{"compound": "GaAl3N4", "space_group": "P-4m2", "system": "+2% uniaxial strain along [001]", "method": "HSE06@PBE", "calculated minimum vertical band gap [eV]": 4.653, "expt.": "Al0.75Ga0.25N (alloy, wurtzite, P63mc): band gap 5.25 eV (film, 300 K, deep-UV photoluminescence)"}
{"compound": "zinc-blende ZnSe", "space_group": "F-43m", "system": "+2% biaxial strain in the (111) plane", "method": "PBEsol", "calculated minimum vertical band gap [eV]": 1.015, "expt.": "unstrained ZnSe (F-43m): band gap 2.82 eV"}
{"compound": "zinc-blende ZnS", "space_group": "F-43m", "method": "PBE", "calculated minimum vertical band gap [eV]": 2.228, "expt.": "band gap 3.8 eV (sphalerite, p-type)"}
{"compound": "rock-salt rubidium iodide", "method": "HSE06", "calculated minimum vertical band gap [eV]": 5.022, "expt.": "band gap 6.0 eV (rocksalt, 80 K, direct, Γ15(3/2)-Γ1 interband threshold, optical absorption)"}